Task: estimate the revTPSS result for zincblende GaSb.
Answer: calculated min. direct gap 0.187 eV
Experiment gives it a band gap of 0.75 eV (zincblende, 300 K, direct).

Q: What does MACE-MPA-0 (machine-learned potential) give for Hf2TiWN4 (P2/m)?
A: The formation energy from the elements is -1.36 eV atom⁻¹.

Q: What does PBEsol give for NbTiSiGe (Pmmm)?
A: The density of states within about 0.2 eV of the Fermi energy is 0.499 states/eV per atom.

Q: What does PET-MAD-S 1.6 (machine-learned potential) give for Mg2CdZn3Te6 (P3m1)?
A: The lowest q = 0 optical phonon frequency ν_opt (minus sign if imaginary) is 20.35 cm-1.

Task: estimate the PBE result for In2GaP3 (I-4m2) (in the In2GaAs3 lattice) (remark: without LO-TO splitting).
Answer: top zone-centre optical mode 288 cm-1

Q: What does PBE give for BiSbN2Cl2 (Cmmm) (remark: doubtful)?
A: The density of states within about 0.2 eV of the Fermi energy is 0.280 states/eV per atom.

Task: estimate the PET-MAD-S 1.6 (machine-learned potential) result for SiHfCN (Cm).
Answer: lowest q = 0 optical phonon frequency ν_opt (minus sign if imaginary) 44.80 cm-1

Q: What does PBE give for HfPtSi2 (Pmma)?
A: The a is 7.405 Å, the lattice parameter b is 3.660 Å, the unit-cell parameter c is 4.858 Å, the density is 10.84 g/cc and the average nearest-neighbor distance ⟨dNN⟩ is 2.577 Å.

Q: What does rSCAN give for Nb (Im-3m)?
A: The density of states within about 0.2 eV of the Fermi energy is 1.477 states/eV per atom and the mean Fermi velocity ⟨vF⟩ is 5.734 10⁵ m/s.

Task: estimate the GFN1-xTB (tight binding) result for Sn2Si3CGe4 (Imm2) (remark: without LO-TO splitting).
Answer: top zone-centre optical mode 461 cm-1

Task: estimate the PET-OMAD-S (machine-learned potential) result for rutile-type ZnF2 (+1.6% (001) biaxial strain) (remark: without LO-TO splitting).
Answer: top zone-centre optical mode 486 cm-1
Measurements on unstrained ZnF2 (P42/mnm) find a highest zone-centre phonon of 522 cm⁻¹ (polarized Raman scattering at room temperature).

Q: What does PBE give for Ba4AlFeNb2O12 (Amm2) (+1.5% uniaxial strain along [010])?
A: The longest Ba–X distance (X = first-shell neighbor) is 3.047 Å and the mean transverse strain ε_trans is -0.483 %.